According to DFT-r2SCAN, TaBr4Cl [P-1, #2] has a volume per atom of 33.0 A^3/atom.
Measurements on Y2O3 (Ia-3) find a volume of 14.81 Å³/atom (diffraction). According to r2SCANh, cubic yttrium oxide has a volume per atom of 14.9 A^3/atom.
As measured, SrTi2O5 (Cmm2) has a volume of 24.65 Å³/atom (diffraction). According to DFT-HSE06, SrTi2O5 [Pmmn, #59] has a volume per atom of 13.9 A^3/atom.
According to DFT-HSE06, BeZnGe2As4 [I-42m] has a volume per atom of 21.1 A^3/atom.
According to r2SCAN+rVV10, Ba6Bi3O2 [I4/mmm, #139] has a volume per atom of 36.3 A^3/atom.
At the r2SCAN+rVV10 level, rubidium hexafluoroantimonate (RbSbF6) [R-3, #148] shows a volume per atom of 15.3 A^3/atom.
In experiments on CaGaO(BO3) (Ccc2), the volume is 13.38 Å³/atom (diffraction). At the DFT-r2SCAN level, CaGaO(BO3) [Ccc2, #37] shows a volume per atom of 13.4 A^3/atom.
At the DFT-HSE06 level, CaZrV2O8 [I-4m2, #119] shows a volume per atom of 12.5 A^3/atom.
At the r2SCAN+rVV10 level, CsZnScS3 [Cmcm] shows a volume per atom of 24.6 A^3/atom.
According to DFT-r2SCAN, LiYCu2P2 [P-3m1, #164] has a volume per atom of 14.9 A^3/atom.
According to r2SCAN+rVV10, Pb4SeS3 [R-3m, #166] has a volume per atom of 26.9 A^3/atom.
At the r2SCAN+rVV10 level, In3AsP2 [Cc] shows a volume per atom of 26.3 A^3/atom.
At the DFT-r2SCAN level, Cu2In2SeS3 [C2, #5] shows a volume per atom of 22.0 A^3/atom.
At the DFT-r2SCAN level, YInS3 [P212121, #19] shows a volume per atom of 22.1 A^3/atom.
At the DFT-r2SCAN level, SrPbO2 [P21/m] shows a volume per atom of 20.6 A^3/atom.
At the HSEsol level, Al5As3S3 [Cm, #8] shows a volume per atom of 22.0 A^3/atom.
According to DFT-r2SCAN, Y3Al [P63/mmc, #194] has a volume per atom of 27.6 A^3/atom.
According to DFT-r2SCAN, GaIrO4 [I41md, #109] has a volume per atom of 10.3 A^3/atom.
At the r2SCAN+rVV10 level, CdAlSbTe [Pmn21] shows a volume per atom of 31.6 A^3/atom.
According to DFT-r2SCAN, Zr2Ir3In2 [R3m] has a volume per atom of 18.9 A^3/atom.
According to DFT-HSE06, Mg3ZnO4 [Cm, #8] has a volume per atom of 11.8 A^3/atom.
At the DFT-r2SCAN level, ScTi2Pb [Cmcm] shows a volume per atom of 20.6 A^3/atom.
At the DFT-r2SCAN level, FePd6 [R-3m, #166] shows a volume per atom of 14.8 A^3/atom.
At the DFT-HSE06 level, Zn5TeSe4 [I-4m2] shows a volume per atom of 24.3 A^3/atom.